Computed values

rev-vdW-DF2 run on gallium antimonide GaSb finished: bulk modulus B = 46 GPa [lab value: bulk modulus = 56.35 GPa (zincblende, single crystal, 300 K)]
r²SCAN+rVV10 run on EuGe2-type SrGe2 finished: cohesive energy (E_c) = 3.95 eV/atom
r²SCANh run on KH3Se2O6 (space group Pbcn), on the r2SCAN+rVV10 structure finished: theoretical minimum direct energy gap = 5.87 eV [lab value: optical gap = 4.88 eV (single crystal, 293 K, optical absorption edge)]
r²SCANh run on rubidium gold chloride RbAuCl4 (space group C2/c, #15), structure from r2SCAN with the rVV10 vdW correction finished: theoretical energy gap = 2.92 eV [lab value: optical gap = 2.37 eV (layered ABX4 type, monoclinic, powder absorption spectroscopy)]
r²SCAN+rVV10 run on orpiment (As2S3) finished: cohesive energy (E_c) = 3.24 eV/atom [lab value: As2S3 (phase not stated): cohesive energy = 3.32 eV per atom (heats of formation)]
AM05 run on TlBiS2 (space group R-3m) finished: V/N = 26.6 Å³/atom [lab value: volume = 26.59 Å³/atom (295 K, diffraction)]
r²SCAN+D3 run on LaRu4Sb12 (space group Im-3) finished: bulk modulus B = 109 GPa [lab value: bulk modulus = 98 GPa]
r²SCAN+D3 run on GdScS3 (space group Pnma) finished: a-axis length = 7.036 Å, unit cell dimension b = 9.456 Å, c lattice constant = 6.369 Å [lab value: a = 7.036, b = 9.457, c = 6.383 Å (diffraction, on the paper's own axes)]
r²SCAN+D3 run on CdNa2Ge2S6 (space group Cc, #9) finished: heat of formation = -0.82 eV/atom
B3LYP run on K3B6O10Br (space group R3m, #160), single point on the r2SCAN geometry finished: theoretical minimum direct energy gap = 6.94 eV
PBE run on alpha-quartz-type GaAsO4 finished: polycrystalline shear modulus G = 22.1 GPa, isotropic modulus of elasticity E = 54.6 GPa, polycrystalline Poisson's ratio ν = 0.235, second-order elastic constant C11 = 52.5 GPa, second-order elastic constant C12 = 19.3 GPa, second-order elastic constant C13 = 22.6 GPa [lab value: C11 = 59.3 GPa (by Brillouin spectroscopy, on a single crystal), C12 = 21.1 GPa (single crystal, Brillouin spectroscopy)]
PBE run on B1 CsH finished: V/N = 33.3 Å³/atom [lab value: volume = 32.40 Å³/atom (diffraction)]